First-principles data

PBE0@PBE run on BN (space group P6̄m2), sheet, 1L finished: computed VBM–CBM gap = 6.3 eV; vs experiment: BN (P-6m2): optical gap 5.83 eV (film, 1 layer, UV-vis absorption)
r²SCAN run on Al₂InGa₃Sb₆ (space group Cm), (0 1 0) face, 13.1 Å thick film finished: computed VBM–CBM gap = 0.8 eV
RPBE run on ZrNbBSi (space group R3m), (112̄0) face, 5.1 Å thick film finished: computed VBM–CBM gap = 0.0 eV
r²SCAN run on ordered Mg₀.₅Zn₀.₅Bi₂O₆ (space group Pm) finished: computed VBM–CBM gap = 0.4 eV
LAK run on arsenopyrite (FeAsS), (0 0 1) face, 5.3 Å thick film (remark: doubtful: the gap is so narrow that the bands may be crossed or inverted) finished: computed VBM–CBM gap = 0.1 eV; vs experiment: bulk FeAsS (P21/c): band gap 0.78 eV
WC run on TiAl₂, (001) film, approx. thickness 12 Å, Si instead of the outermost Al finished: computed VBM–CBM gap = 0.0 eV
DFT-LDA run on Bi4SeS3I4 (space group Pm) finished: computed VBM–CBM gap = 1.4 eV
GW (G0W0 from PBEsol) run on zinc-blende GaP (space group F-43m) finished: computed VBM–CBM gap = 2.0 eV; vs experiment: band gap 2.25 eV (zincblende, indirect)
r2SCAN+rVV10 run on ordered Sn₀.₂₅Ge₀.₇₅Te₀.₂₅Se₀.₇₅ (space group Pm) finished: computed VBM–CBM gap = 0.7 eV
GGA-PBEsol run on Nb₂MoSi₆ (space group C222), (0 0 1) face, 13.1 Å thick film finished: computed VBM–CBM gap = 0.0 eV
GGA-PBE run on beta-MoGe₂ (space group I4/mmm) finished: computed VBM–CBM gap = 0.0 eV; vs experiment: MoGe2 (phase not stated): band gap 0 eV (metallic, no gap)
GGA-PBEsol run on θ-TaN, (112̄0) face, 13.2 Å thick film finished: computed VBM–CBM gap = 0.0 eV; vs experiment: bulk TaN (ε, hexagonal B35): band gap 0 eV (a metal, no gap)
GGA-PBEsol run on Ni₂Cu₃ (space group C2/m), (1 0 0) face, 10.8 Å thick film finished: computed VBM–CBM gap = 0.0 eV
DFT-LDA run on wurtzite AlAs, (101̄0) face, 3.5 Å thick film finished: computed VBM–CBM gap = 2.4 eV; vs experiment: bulk AlAs (cubic, F-43m): band gap 2.16 eV (indirect)
r²SCAN run on L12 HfAl₃ (space group Pm3̄m), (1 1 1) face, 21.1 Å thick film finished: computed VBM–CBM gap = 0.0 eV; vs experiment: bulk HfAl3 (I4/mmm): band gap 0 eV (metallic, no gap)
PBE0@PBE run on wurtzite CdS (space group P63mc) finished: computed VBM–CBM gap = 2.8 eV; vs experiment: band gap 2.42 eV (hexagonal)
GGA-PBEsol run on Pb₂TiSnO₆ (space group P4mm) finished: computed VBM–CBM gap = 1.7 eV
HSE run on ordered GeS₀.₅Te₀.₃₇₅Se₀.₁₂₅ (space group Cm) finished: computed VBM–CBM gap = 0.9 eV
GGA-PBE run on MgTa2O6 (space group P42/mnm), (001) surface, 18.5 Å film finished: computed VBM–CBM gap = 2.7 eV; vs experiment: MgTa2O6 (P42/mnm): optical gap 4.28 eV (at an unstated temperature, from the absorption edge in transmission, on a single crystal)
GGA-PBE run on ordered Hf₀.₅Ti₀.₅VO₄ (space group Pmmm) finished: computed VBM–CBM gap = 0.0 eV
HSE06@PBE run on Cd2ZnSe3 (space group I-4m2), (100) surface, 4.3 Å film finished: computed VBM–CBM gap = 2.8 eV; vs experiment: bulk Cd2ZnSe3 (alloy, P63mc): band gap 1.99 eV (295 K, photoluminescence)
HSE03 run on ordered PtGe₀.₅Si₀.₅, (100) film, approximately 7 Å thick, indexed in the ordered unit cell, with Ta on the outermost Ge sites finished: computed VBM–CBM gap = 0.0 eV
HSEsol run on LiCuInGaO4 (space group P3m1) finished: computed VBM–CBM gap = 1.4 eV
HSE run on monoclinic HfO₂, (0 1 0) face, 10.3 Å thick film finished: computed VBM–CBM gap = 2.9 eV; vs experiment: bulk HfO2 (monoclinic, P21/c): band gap 6.0 eV (approximate)
r²SCAN run on Sr3CrN3 (space group P63/m), (0001) surface, 10.5 Å film (remark: doubtful) finished: computed VBM–CBM gap = 0.3 eV
PBE+D3 run on Al₃P₂As (space group Imm2) finished: computed VBM–CBM gap = 1.4 eV
GGA-PBE run on In2SeS (space group Pmn21), (100) surface, 6.1 Å film finished: computed VBM–CBM gap = 0.7 eV
HSE run on rock-salt BaS finished: computed VBM–CBM gap = 3.0 eV; vs experiment: band gap 4.0 eV
DFT-LDA run on ordered BaSe₀.₇₅S₁.₂₅ (space group P1) finished: computed VBM–CBM gap = 0.9 eV
optB88-vdW run on ordered InP₀.₅As₀.₅ (space group I4̄2d), (1 1 0) face, 8.6 Å thick film finished: computed VBM–CBM gap = 1.0 eV
DFT-LDA run on CdMgZn₄Se₆ (space group P3m1) finished: computed VBM–CBM gap = 1.1 eV
r2SCAN+D3(BJ) run on γ-In₂S₃, sheet, layer count 3 finished: computed VBM–CBM gap = 1.0 eV; vs experiment: In2S3 (γ, P-3m1): optical gap 1.88 eV (300 K, As-doped, absorption)